* ordered MoS1.5Te0.5, sheet: LDA conduction-band effective mass 0.49 m_e
* (010)-oriented Pb3Sn2Se2Te3 surface in Imm2, 6.3 Å film: HSE06 theoretical smallest valence-to-conduction band gap at the same k-point 1.078 eV
* (110)-oriented half-Heusler LiMgAs surface, 8.8 Å film: GLLB-SC theoretical energy gap 3.3 eV
* Cd2STe in P3m1: PET-OMat-S (machine-learned potential) C44 11.39 GPa, Poisson's ratio from the Hill-averaged bulk and shear moduli 0.352, longitudinal sound speed in the polycrystalline material 3.408 km s⁻¹, polycrystalline transverse sound velocity 1.628 km s⁻¹, Debye temperature (elastic) 173.5 K
* Si2CGe in Pmm2, point defect Ge_i⁰, 32-atom cell, from the pure elements: r2SCAN (remark: doubtful: it includes the strain energy of another functional's geometry) defect formation energy 1.3 eV
* MoFeB in P-62m: LDA (VWN) density of states N(E) averaged over approximately EF ± 0.4 eV 0.743 states/eV per atom, DOS spin polarization near EF 5.27 %, largest local spin magnetic moment μ_spin 1.004 μB
* (010)-oriented CaMgF4 surface in Cmmm, 7.1 Å film: LAK theoretical smallest valence-to-conduction band gap at the same k-point 6.490 eV
* 6R-lead iodide, sheet, 4 layers: LDA electron affinity (EA) 4.3 eV
* (100)-oriented PtNiGeSi surface in Pmn21, 3.6 Å film: PBE work function 4.8 eV
* Si4GeC3 in P-43m, point defect Va_C⁰, 32-atom cell: PBEsol (remark: doubtful) density of states N(E) averaged over approximately EF ± 0.4 eV 0.051 states/eV per atom
* Fe (iron) in Fm-3m, (001) surface plane, 15.4 Å film: PBEsol (remark: doubtful) average nearest-neighbor distance 2.374 angstrom, geometric slab thickness excluding atomic radii 13.53 angstrom, minimum distance between any two atoms 2.340 angstrom
* AlB3P2Sb2 in Cmm2, point defect Ge_B (next to 2 P and 2 Sb), 1 in 12: optB88-vdW density of states N(E) averaged over approximately EF ± 0.4 eV 0.101 states/eV per atom
* PtAgCu3 in R3m: r2SCAN density of states N(E) averaged over approximately EF ± 0.2 eV 0.326 states/eV per atom
* CsBr (cesium bromide) in I4/mmm, point defect Br_i⁰, under -1.5% of biaxial strain in the (001) plane, 32-atom cell: PBE maximum host-atom displacement 0.331 angstrom
* VWN2 in Imm2: PBEsol enthalpy of formation -0.9 eV per atom
* Mo in Im-3m: PBEsol a 3.131 angstrom, volumetric mass density 10.38 g/cc, average nearest-neighbor distance 2.711 angstrom, minimum distance between any two atoms 2.711 angstrom; vs measured: a = 3.147 Å (bcc, high-purity compact metal), density = 10.2 g/cm³ (cubic)
* Co (cobalt), (001) film, about 10 Å thick, with Cu for the outermost Co: rVV10 (remark: doubtful) net spin moment 1.0 μ_B/atom
* (110)-oriented YRuBi surface in F-43m, 7.1 Å film: MACE-MPA-0 (machine-learned potential) specific surface energy 0.8 J/m^2
* ordered W0.25Mo0.75Se0.5Te1.5 in Pmm2, point defect H_i⁰, 24-atom cell, from the pure elements: LDA (remark: doubtful: it includes the strain energy of another functional's geometry) defect formation energy 0.3 eV
* ordered Mg0.5Zn0.5WO4 in P2, point defect Va_W⁰ (site 2 of 2), 24-atom cell, from the pure elements: PBE (remark: doubtful) defect formation energy 17.1 eV
* hcp Hf in P63/mmc, (0001) surface, 22.7 Å film: PBEsol (remark: doubtful: it includes the strain energy of another functional's geometry) specific surface energy 1.9 J/m^2
* ordered CdS0.6Se0.4 in R3m: r2SCAN theoretical max. energy gap near EF 1.122 eV, theoretical HOMO-LUMO gap 1.122 eV
* CaB6 (calcium hexaboride) in Pm-3m, point defect Sr_Ca, 1 in 8: SCAN (remark: doubtful: it includes the strain energy of another functional's geometry) energy of substitution -0.3 eV
* C14 Cu2Cd: PBE+D4 density of states N(E) averaged over approximately EF ± 0.4 eV 0.354 states/eV per atom
* α-titanium nitride iodide: PBE+D3(BJ) theoretical HOMO-LUMO gap 0.000 eV
* SnGe2N4 in Imma, point defect Va_Ge⁰ (6-fold site), 28-atom cell: PBE (remark: doubtful: the moment doesn't fit the electron count, so bands are partly filled on this k-mesh) net spin magnetic moment per cell 0.534 μB, largest local spin magnetic moment μ_spin 0.111 μB
* (0001)-oriented Pt2Si3 surface in P63/mmc, 6.0 Å film: PBE work function 4.3 eV
* tetragonal perovskite strontium hafnate: PBEsol cell volume per atom 13 Å³/atom
* anatase titanium dioxide: HSE06 theoretical smallest valence-to-conduction band gap at the same k-point 3.910 eV; vs measured: smallest direct gap = 3.5 eV (anatase)
* ordered Mg0.25Zn0.75S in P3m1, under +1% of biaxial strain in the (0001) plane: HSE06@PBE theoretical max. energy gap near EF 3.520 eV, theoretical HOMO-LUMO gap 3.520 eV; vs measured: Mg0.25Zn0.75S (alloy, P63mc): band gap = 3.95 eV (film, 300 K, optical transmission)
* Al7AsSb6 in R3m: PET-OMAD-S (machine-learned potential) Voigt–Reuss–Hill shear modulus 29.47 GPa, Hill-averaged Young's modulus 74.48 GPa, C11 97.30 GPa, C12 32.32 GPa, C13 27.70 GPa, C33 103.1 GPa
* α-lead(II) oxide, sheet, 3 layers: rev-vdW-DF2 theoretical energy gap 1.7 eV; vs measured: bulk PbO (P4/nmm): band gap = 1.94 eV (300 K, optical absorption)